{"compound": "hexagonal hafnium tantalum nitride (HfTaN2)", "space_group": "P-6m2, No. 187", "system": "neutral N vacancy (V_N), 36-atom simulation cell", "method": "DFT (PBE)", "mean outward shift of the defect site's first shell of neighbours [Å]": 0.000, "largest shift of a host atom [Å]": 0.073}
{"compound": "rhombohedral intermetallic IrCu (11-20) surface", "space_group": "R-3m, No. 166", "system": "8.0 Å slab", "method": "DFT (r2SCAN)", "work function [eV]": 4.6}
{"compound": "monoclinic zirconium titanium chloride (ZrTiCl8)", "space_group": "P2, No. 3", "method": "DFT-LDA", "calculated band gap [eV]": 2.4}
{"compound": "trigonal InAlSbAs", "space_group": "P3m1, No. 156", "system": "Te atom occupying an As lattice site (Te_As), x_Te = 25%", "method": "AM05", "calculated gap between filled and empty levels [eV]": 0.000}
{"compound": "orthorhombic nickel cobalt silicide (NiCo2Si6)", "space_group": "Immm, No. 71", "system": "(100) facet, 5.7 Å slab", "method": "DFT-LDA", "density of states within about 0.2 eV of the Fermi level [states/eV per atom]": 0.480}
{"compound": "AsP", "system": "thin (11-20)-oriented layer, approximately 9 Å thick, with Si on the outermost As sites", "method": "revPBE", "calculated band gap [eV]": 0.0}
{"compound": "Na2Te", "space_group": "Fm-3m", "system": "(110) surface, 15.5 Å film", "method": "DFT (PBE)", "calculated smallest direct gap [eV]": 2.075}
{"compound": "rock-salt SnS", "space_group": "Fm-3m", "measured": "a = 5.8 Å (diffraction); SnS (orthorhombic, Pnma): density 5.08 g/cm³", "method": "DFT (PBEsol)", "lattice constant a [Å]": 5.738, "density [g/cm³]": 5.301, "mean distance to the nearest neighbour [Å]": 2.869, "mean distance from Sn to its 6 nearest neighbours [Å]": 2.869}